Computed values

HSE06 predicts that ε-ferric oxide has a calculated least direct gap of 3.32 eV and a density of 5.01 g/cm³. Experiment gives Fe2O3 (Pna21) a band gap of 2.1 eV (film, Tauc plot). Experiment gives Fe2O3 (hematite, R-3c) a density of 5.26 g/cm³ (specific gravity).
r²SCAN predicts that CsTlHfO3 (space group Ama2) has a volume of 20.2 Å³ per atom.
r²SCAN+rVV10 gives AuInSe4Tl2 (space group I4/mcm) an energy of formation of -0.43 eV per atom.
HSE06 gives CuRhTeSe3 (space group Pm) a calculated band gap of 0.00 eV.
r²SCAN gives Rb2PbF6 (space group Fm-3m) an electronic permittivity by r2SCAN of 2.15.
r²SCAN+U predicts that Li6Mn3O16Sn5 (space group P1) has a density of 5.30 g/cm³ and an energy above competing phases of 41 meV/atom.
r²SCAN gives BaNi4S4 (space group Cmmm) an energy of formation of -0.83 eV per atom.
r²SCAN+D3 predicts that Li2S3Zr (space group C2/m) has a density of 3.17 g/cm³ and an energy above competing phases of -81 meV/atom.
r²SCAN predicts that trivanadium tetrasulfide (space group P63/m) (without spin polarization) has a density of 4.03 g/cm³, a cohesive energy of 4.85 eV/atom and a states at Fermi level of 0.55 per eV per atom.
r²SCAN predicts that LiFe(CO3)2 (space group R-3) has an energy of formation of -1.67 eV per atom.
r²SCAN gives Cu2S3Zr (space group P-3m1) a calculated band gap of 0.00 eV.
r²SCAN+rVV10 predicts that rock-salt cesium hydride (space group Fm-3m) (without spin polarization) has an energy of formation of -0.29 eV per atom. Experimentally, CsH (Fm-3m) has a formation enthalpy of -54.2 kJ/mol, or -0.281 eV per atom (at 298 K, from a table of recommended values).
r²SCAN gives Cu3MnNa4O12 (space group Cm) a net moment of 0.10 μB per atom.
r²SCAN predicts that Ba2IrO6Sr (space group Fm-3m) has a largest atomic moment of 1.17 μB and a magnetisation of 0.00 T.
optB86b-vdW predicts that Rb2PdS3 (space group P21/m) has a density of 3.76 g/cm³.
PBEsol+U+V predicts that F6GaNi (space group P-1) (element: Ni) has a mean U by linear response of 8.95 eV, a mean V to the ligands by linear response of 1.36 eV and a d share of the valence-band top by PBEsol+U+V of 4 %.
r²SCANh predicts that zinc thioaluminate (space group R3m) has a volume of 19.7 Å³ per atom. Experimentally, ZnAl2S4 (Fd-3m) has a volume of 17.88 Å³/atom (diffraction).
HSEsol gives AgCdRbTe2 (space group I-4m2) a calculated least direct gap of 1.71 eV, a density of 5.92 g/cm³ and an energy above competing phases of -14 meV/atom.
r²SCAN predicts that Ba2La2Rh7 (space group P-3m1) has a net moment of 0.00 μB per atom.
G0W0 from r²SCAN predicts that CsSbF6 (space group R-3) has a least direct gap by G0W0 from r2SCAN of 10.67 eV and an excess of the least direct gap over the band gap by G0W0 from r2SCAN of 0.08 eV.
HSE06 predicts that I5LiNa4 (space group Immm) has a calculated least direct gap of 4.82 eV.
r²SCAN gives Ba3In2Sn2 (space group Pmma) a net moment of 0.00 μB per atom.
r²SCAN+U predicts that Ba2CrO6Os (space group P63mc) has a volume of 13.5 Å³ per atom.
HSE06 gives MgPdTe (space group F-43m) a calculated band gap of 0.00 eV.
r²SCAN+rVV10 gives ThScSb (space group P4/nmm) a density of 8.16 g/cm³, an energy above competing phases of -14 meV/atom, a cohesive energy of 5.30 eV/atom and a states at Fermi level of 0.63 per eV per atom.
HSE06 gives CN4Si2 (space group P42/m) a calculated least direct gap of 5.57 eV.
HSE06 gives gadolinium chloride (space group P63/m) a calculated band gap of 5.27 eV.
r²SCAN gives Fe3KO5 (space group R32) a volume of 11.6 Å³ per atom.
r²SCAN gives CaPt2Si (space group R-3m) a volume of 19.7 Å³ per atom.
r²SCAN gives Ni3O8OsZn2 (space group R-3m) (remark: the magnetic order is undecided) a net moment of 0.00 μB per atom.
r²SCAN gives CaGa2Pd (space group Cmcm) a bulk modulus of 68 GPa.
HSE06 gives Cd3I4Se3 (space group Pm) a net moment of 0.00 μB per atom.